[PBE+D3(BJ)] monoclinic TiMoS4 in Cm: formation energy per atom = -1.09 eV per atom
[PET-OMat-S (machine-learned potential)] Si5Ge3Sn2 in R3m: formation energy per atom = 0.10 eV per atom
[SevenNet-0 (machine-learned potential)] γ-sodium aluminate: formation energy per atom = -2.62 eV per atom [lab value: NaAlO2 (Pna21): formation enthalpy -273 kcal/mol (298 K)]
[r2SCAN meta-GGA] orthorhombic ZrPtGe2 in Pmn21: formation energy per atom = -0.60 eV per atom
[DFT (PBEsol)] monoclinic Sc2Ti2O7 in C2/m: formation energy per atom = -3.37 eV per atom
[PET-OMat-S (machine-learned potential)] Nb3S3Te2Se, two-dimensional crystal: formation energy per atom = -0.81 eV per atom
[r2SCAN+rVV10] tetragonal Co2NiSi6 in I4/mmm (remark: doubtful: it includes the strain energy of another functional's geometry): formation energy per atom = -0.44 eV per atom
[PBE+D3(BJ)] monoclinic BiSbSe2Te in P2/m: formation energy per atom = -0.25 eV per atom
[PET-OMat-S (machine-learned potential)] hexagonal Au2AgSn in P-6m2: formation energy per atom = -0.06 eV per atom
[DFT (PBEsol)] PdSn4 in Ccce: formation energy per atom = -0.30 eV per atom [lab value: formation enthalpy -135 kJ/mol]
[PBE+D3(BJ)] monoclinic WMoS2Se2 in Cm: formation energy per atom = -0.79 eV per atom
[optB88-vdW] orthorhombic Ag4Cu4Zn3Cd in Pmm2 (remark: doubtful: it includes the strain energy of another functional's geometry): formation energy per atom = 0.14 eV per atom